Simulation summary

Q: What does HSE06 hybrid DFT give for rhenium replacing copper in chalcopyrite CuBS2 (sublattice concentration 1/8) (remark: doubtful: a missing or small moment may come from starting with too little spin, or none)?
A: The calculated width of the largest electronic gap close to EF is 0.897 eV, the calculated energy gap between occupied and unoccupied states is 0.000 eV, the total magnetization of the cell is 0.000 Bohr magnetons and the maximum site-projected spin moment is 0.000 Bohr magnetons.
In experiments on CuBS2 (I-42d), the optical gap is 3.61 eV (at an unstated temperature, by diffuse reflectance, on a powder).